First-principles data

| Formula | Space group | Case | observed | Method | Remark | Result |
|---|---|---|---|---|---|---|
| NdThTaSiO8 | No. 5 | - | - | r2SCAN | without LO-TO splitting | highest Γ-point phonon frequency 863 cm-1 |
| hafnium vanadium nitride HfV2N3 | No. 71 | (010) face | - | r2SCAN | - | work function φ 2.61 eV |
| Ti2TaO2N | C2/m | - | - | r2SCAN | - | formation energy -2.18 eV per atom |
| La2TaN2S2 | No. 139 | face: (0 0 1) | - | r2SCAN | - | average surface energy γ_avg of the Wulff particle 0.72 J m⁻²; percentage of total facet area from the dominant form in the equilibrium morphology 57 %; flatness of the equilibrium crystal habit 2.71; degree of elongation of the equilibrium particle shape 1; sphericity (Wulff construction) 0.77; formation energy E_f of 5 nm NPs -1.877 eV per atom |
| AlMo3Si2ON8H3 | No. 156 | - | - | r2SCAN+D4 | - | mean atomic volume 9.7 Å³/atom |
| MgBeGeO4 | No. 62 | - | - | r2SCANh | - | formation energy -2.53 eV per atom |
| intermetallic Nd2Ni2In (112) surface | No. 71 | - | - | RPBE | - | DFT (RPBE) adsorption energy for N* -0.67 eV |
| PbLu2S4 | Pnma | - | - | HSE06 | - | calculated direct band gap 3.12 eV |
| silver bismuth sulfide AgBiS2 | No. 123 | - | AgBiS2 (phase not stated): optical gap = 0.9 eV (reflectivity) | r2SCAN+rVV10 | - | calculated band-gap energy 0.00 eV |
| yttrium silicide Y8Si5 | No. 140 | element: Si | - | r2SCAN | - | surface energy γ of the lowest-energy face in its most stable termination 1.01 J m⁻² |
| cadmium zinc telluride CdZnTe2 | No. 122 | - | - | HSE06 | - | calculated direct band gap 1.79 eV; calculated band gap including spin-orbit coupling 1.49 eV |
| Cs6RbSiAs7S15 | No. 2 | - | - | r2SCAN+rVV10 | - | K_0 13 GPa |
| intermetallic Co3Ni3Pt8 | No. 12 | - | - | r2SCAN | - | formation energy -0.10 eV per atom |
| bismuth scandium oxide BiScO4 | No. 65 | - | - | HSE06 | - | calculated direct band gap 1.75 eV |
| AgCu2PS4 | No. 31 | - | - | r2SCAN | - | K_0 77 GPa |
| GdGe39SbSe32S7 | P1 | - | - | r2SCAN | - | formation energy -0.21 eV per atom |
| manganese germanide MnGe | No. 198 | - | - | r2SCAN, by a search for non-collinear orders | - | total magnetization from a noncollinear calculation 0.00 μB per formula unit |
| In | No. 63 | - | In (I4/mmm): volume = 26.14 Å³/atom (diffraction) | r2SCAN+rVV10 | - | mean atomic volume 26.4 Å³/atom |
| intermetallic TaCo8 | No. 162 | - | - | r2SCAN | - | largest local moment 1.87 μB; volume magnetization μ_0M 1.46 T; modulus of the electron spin polarization P(E_F) 55 %; min(E_non-FM) − E_FM 57 meV per magnetic atom |
| GaVO3(OH)2 | No. 2 | - | - | r2SCAN+rVV10 | - | K_0 54 GPa |
| zirconium gallium nitride Zr3GaN | No. 63 | - | - | r2SCAN | - | formation energy -1.19 eV per atom |
| La3NTe | No. 194 | - | - | r2SCAN+rVV10 | - | mean atomic volume 25.3 Å³/atom |
| α-Fe2O3 (01-12) surface | No. 167 | - | Fe2O3 (haematite, R-3c): mean surface energy = 1.357 J/m² (surface free energy in vacuo) | r2SCAN+U+rVV10 | - | surface energy σ 1.55 J m⁻² |
| platinum aluminum silicide PtAlSi | No. 216 | - | - | PBEsol | - | K_0 161 GPa |